Computed values

Formula	Symmetry	Case	Functional	Remark	Result	experiment
orthorhombic Au₂CdSiS₂Se₂	Fmm2, #42	-	DFT-LDA	doubtful: it includes the strain energy of another functional's geometry	ΔEf -0.27 eV/atom	-
tetragonal Ru₂Co₁₁NiZn₂	I4/mmm, #139	(001) biaxial strain, ε = +1%	DFT (PBEsol)	-	out-of-plane strain normal to (001) -1.210 %	-
NpAsTe	P4/nmm	+1% uniaxial strain along [001]	CHGNet 0.3.0 (machine-learned potential)	-	average volume per atom 24.8 Å³/atom	-
trigonal silver gallium sulfide	P3m1, #156	-	DFT (PBEsol)	-	C33 193.4 GPa; C44 17.23 GPa; Poisson's ratio (Voigt–Reuss–Hill average) 0.364; longitudinal acoustic velocity (polycrystalline average) 4.667 km/s; polycrystalline transverse sound velocity 2.161 km/s; ΘD (elastic) 274.7 K	AgGaS2 (I-42d): Poisson's ratio 0.37, Debye temperature 255 K
CaIn2Sb	P4/mmm	-	DFT-LDA	-	theoretical energy band gap 0.00 eV	-
tetragonal Rh₃Cu₂Ag₂	I4/mmm, #139	-	r2SCAN meta-GGA	-	crystal density 10.93 g/cm3; nearest-neighbor distance averaged over all atoms 2.661 Å	-
tetragonal CaLaZn	I4mm, #107	-1.6% uniaxial deformation along [100]	vdW-DF-C09	-	average volume per atom 28.3 Å³/atom	-
trigonal SnV₃S₅Te₃	P3m1, #156	-	DFT-LDA	-	net magnetic moment μ 0.17 μB per atom	-
Na2SiMoN4	I-4	-	vdW-DF-C09	-	CBM effective mass 1.40 mₑ	-
orthorhombic HfMoW₂Si₄	Pmmm, #47	-	r2SCAN+SOC	-	average volume per atom 15.0 Å³/atom	-
hexagonal InPbSb	P6₃mc, #186	in the unit cell of InSnSb	DFT-LDA	-	electronic DOS in a window of about ±0.2 eV centered on the Fermi energy 0.396 states/eV per atom	-
rhombohedral Sb₃AsP₁₂	R3m, #160	-	HSE06 hybrid DFT	-	theoretical energy band gap 0.00 eV	-
rhombohedral PbB₂SnO₆	R-3, #148	-	LAK	-	ΔEf -2.28 eV/atom	-
FeNi3S4	P-43m	+1% biaxial strain in the (001) plane	DFT (PBEsol)	-	net magnetic moment μ 0.07 μB per atom	-
cubic antiperovskite Ca₃GeO	-	-	DFT (PBEsol)	-	average volume per atom 20.5 Å³/atom	volume 21.14 Å³/atom (diffraction)
monoclinic ordered Ga₀.₅Al₀.₅As₀.₂₅Sb₀.₇₅	C2, #5	-	MACE-MPA-0 (machine-learned potential)	-	ΘD (elastic) 262.1 K	-